First-principles data

At the GGA-PBEsol level, Mg4RhCu in I422, no. 97 (+4.5% shear strain between [110] and [001]) shows a lowest optical phonon frequency at Γ (imaginary shown as negative) of 105.0 cm-1.
At the r²SCAN level, Ta2Nb2CN in P3m1, no. 156 (-2% biaxial strain in the (11-20) plane) shows a lowest optical phonon frequency at Γ (imaginary shown as negative) of 73.97 cm-1.
According to GGA-PBEsol, AgCu2AuSn2 in I4mm (+5.4% shear strain between [110] and [001]) has a lowest optical phonon frequency at Γ (imaginary shown as negative) of 48.44 cm-1.
According to GGA-PBEsol, In2AsN in P4/mmm, no. 123 (at 8 GPa) has a lowest optical phonon frequency at Γ (imaginary shown as negative) of -141.2 cm-1.
At the GGA-PBEsol level, GaAl2SbP2 in Cm, no. 8 shows a lowest optical phonon frequency at Γ (imaginary shown as negative) of 73.52 cm-1.
At the GGA-PBEsol level, In2AlSb3 in P3m1 (on the lattice of In2GaSb3) shows a lowest optical phonon frequency at Γ (imaginary shown as negative) of 23.39 cm-1.
According to r²SCAN, vacancy-ordered double perovskite Rb2SnCl6 (+2% uniaxial strain along [001], other dimensions held) has a lowest optical phonon frequency at Γ (imaginary shown as negative) of 18.22 cm-1, an average high-frequency dielectric constant of 2.697, a zero-frequency electronic refractive index (directional average) of 1.642 and a Δn (n_e − n_o) of 0.000. As measured, unstrained Rb2SnCl6 (Fm-3m) has a refractive index of 1.665 (powder, at 589 nm, grain immersion in white light).
According to GGA-PBEsol, KAgC2 in P4/mmm (-2.25% biaxial strain in the (110) plane) has a lowest optical phonon frequency at Γ (imaginary shown as negative) of 63.80 cm-1.